Formula & Symmetry & Case & Theory & Remark & Magnetic moment [μB/atom] & measured \\
\hline
Fe3Mn6GeSi2 & P-3m1 & -0.75% biaxial strain in the (0001) plane & WC & - & 0.5 & - \\
LaNd3Zr4O14 & R-3m & - & r²SCAN & - & 0.4 & - \\
Ni2SbAsO6 & Cmcm & - & r²SCAN & - & 0.0 & - \\
Cd2Mn2Ta2O9 & P-3c1 & - & r²SCAN & - & 0.0 & - \\
EuCaMn4P4 & P2/m & -0.8% biaxial strain in the (001) plane & PBE & - & 1.5 & - \\
Fe3PtNi4 & R-3m & +0.75% biaxial strain in the (0001) plane & PBEsol & - & 1.4 & - \\
K2Co3PdO6 & C2/m & - & r²SCAN & - & 0.2 & - \\
Sc2FeIr5B2 & P4/mbm & - & PBE & - & 0.4 & - \\
Y3Fe2Si3 & Cmcm & - & PBE & - & 0.0 & - \\
Cu5Co3 & P-6m2 & at 4 GPa & PBE & - & 0.6 & - \\
Na2CoSn2O6 & Fdd2 & - & r²SCAN & - & 0.3 & - \\
1T-VS2 & P-3m1 & on the lattice of TiS2 & rev-vdW-DF2 & - & 0.3 & - \\
B2 ZrCo & Pm-3m & - & PBE & - & 0.5 & - \\
MgNiFe4O8 & R3m & - & r²SCAN & not the ground state & 1.6 & MgNiFe4O8 (alloy, Fd-3m): saturation moment per atom = 0.2132 μB (nanostructure, 5 K, SQUID saturation magnetization) \\
SrMn2Ta2O9 & Cmc21 & - & PBE+U & - & 0.6 & - \\
FeCoNi & Imm2 & -2% uniaxial strain along [100] & PBEsol & - & 1.6 & unstrained Fe0.333Co0.333Ni0.333 (alloy, Fm-3m): saturation moment per atom = 1.702 μB (5 K, SQUID magnetometry) \\
TbAs & I4/mmm & - & r²SCAN & - & 0.0 & - \\
ZnVO3 & Cmcm & - & vdW-DF & - & 0.2 & - \\
Ba2NiB6O12 & R-3 & - & rev-vdW-DF2 & - & 0.1 & - \\
MnNiAsBr & P3m1 & at 4 GPa & LDA & - & 0.8 & - \\
CoPt3Ni2Cu6 & Pmm2 & - & PBEsol & - & 0.1 & - \\
ordered Hf0.5Ti0.5NbO4 & Cmm2 & -1.5% uniaxial strain along [001] & LAK & doubtful: the run may have ended in a false, metastable or unconverged electronic or spin state & 0.0 & - \\
MnBi2Se2Te2 & R3m & -1% biaxial strain in the (0001) plane & LDA & - & 0.7 & - \\
Sr2RuSnO6 & I4/m & +2.4% uniaxial strain along [100] & PBE & not the ground state & 0.2 & - \\
Fe4N & Pm-3m & +1% uniaxial strain along [001], other dimensions held & PBEsol & doubtful & 1.6 & unstrained Fe4N (Pm-3m): net moment = 1.77 μB/atom (from magnetisation measurements) \\
Mn2Ir4HgGe & R-3m & on the lattice of Mn2Co4HgGe & PBE & - & 1.0 & - \\
HfMnSi2 & Pmn21 & - & LDA & - & 0.2 & - \\
AgInV2O6 & P4/mmm & - & r²SCAN & doubtful & 0.1 & - \\
Cs4BiVCl12 & R-3m & - & r²SCAN & - & 0.0 & - \\
CrVO3 & R32 & +1% biaxial strain in the (0001) plane & PBE & - & 0.0 & - \\
CrV4N5 & R-3m & at 8 GPa & PBEsol & - & 0.1 & - \\
CoPd2Pt & Cm & on the lattice of CoPd2Ni & revPBE & - & 0.7 & - \\